formula	space group	system	functional	result	experiment
cubic gallium arsenide	-	-	PBE+D4	calculated E_gap 0.47 eV	band gap 1.4 eV (zincblende)
AlB2-type NbB2	P6/mmm	+1% biaxial strain in the (11-20) plane	PBEsol	lowest q = 0 optical phonon frequency ν_opt (minus sign if imaginary) 410.3 cm-1; electron-phonon coupling parameter 0.717; electron mean free path at room temperature 7.047 nm	unstrained NbB2 (P6/mmm): electron–phonon coupling constant 0.36 (polycrystal, by McMillan's formula, McMillan formula from calorimetric Tc and Debye temperature)
C2HfZr	R-3m	-	PBEsol	unit cell dimension a 3.280 angstrom; c lattice constant 16.06 angstrom; density ρ 9.778 g/cm³; mean NN distance 2.314 angstrom	-
hexagonal diamond (carbon)	-	-	PBEsol	θ_D from the mean sound velocity 2240 K	C (diamond, Fd-3m): Debye temperature 1860 K (approximate value)